Calculated properties

Crystal & Symmetry & Case & Theory & Volume [Å³/atom] & lab value \\
\hline
monoclinic ZnCaP & No. 12 & [010] axis strained uniaxially by +1% & r2SCAN meta-GGA & 21.2 & - \\
rhombohedral InKCl$_{3}$ & No. 146 & under biaxial strain of +0.5% in the (0001) plane & r2SCAN meta-GGA & 31.7 & - \\
ScCa2BiO6 & R3 & - & DFT (PBEsol) & 13.1 & - \\
cubic GaPtZrLi & No. 216 & - & PET-OMat-S (machine-learned potential) & 16.0 & - \\
orthorhombic AlB$_{3}$P$_{2}$As$_{2}$ & No. 35 & - & r²SCAN+SOC & 14.9 & - \\
monoclinic Ga$_{2}$SeS$_{2}$ & No. 8 & - & HSE06 hybrid DFT & 25.7 & - \\
AlGaSe2 & Cm & - & rVV10 & 25.7 & - \\
L10 IrNb & - & - & DFT-LDA & 15.3 & volume = 15.66 Å³/atom (diffraction) \\
NiAs-type CuSn & - & under biaxial strain of +1.2% in the (10-10) plane & DFT (PBEsol) & 18.5 & unstrained CuSn (P63/mmc): volume = 19.33 Å³/atom (diffraction) \\
Cd7S4Te3 & R3m & - & r2SCAN meta-GGA & 29.3 & - \\
rhombohedral AuScO$_{2}$ & No. 166 & - & MACE-MPA-0+D3(BJ) (machine-learned potential) & 13.9 & - \\
Nb2Se5 & C2/m & - & DFT (PBEsol) & 33.2 & - \\
Cs2Se & Fm-3m & - & MS0 & 50.7 & - \\
NaMg2InS4 & I-42m & - & r2SCAN meta-GGA & 24.6 & - \\
orthorhombic ordered In$_{0.75}$Al$_{0.25}$P & No. 25 & - & HISS & 23.8 & - \\
ZrTe & P-6m2 & - & r2SCAN meta-GGA & 24.3 & volume = 23.63 Å³/atom (diffraction) \\